Computed values

| compound | symmetry | functional | result | experiment |
|---|---|---|---|---|
| AlMnSi | P4/nmm, No. 129 | r²SCAN, under hydrostatic pressure | bulk modulus under hydrostatic pressure 186 GPa | - |
| CrO6OsSr2 | C2/m, No. 12 | r²SCAN+U | magnetic moment 0.00 μB per atom | CrO6OsSr2 (R-3): saturation moment per atom 0.022 μB (polycrystal, 4.5 K, vibrating-sample magnetometry up to 35 T) |
| Ba6Si2OS | P21/c | r²SCAN+rVV10 | shear modulus 17 GPa; Young's modulus 43 GPa | - |
| MgPt2P2 | R-3m | the learned potential PET-MAD, at its own relaxed structure and not DFT's | volume in a learned potential, at its own relaxed structure 17.21 Å³ per atom; formation energy in a learned potential, at its own relaxed structures -0.640 eV per atom; energy above rivals in a learned potential, at its own relaxed structures 206 meV per atom | - |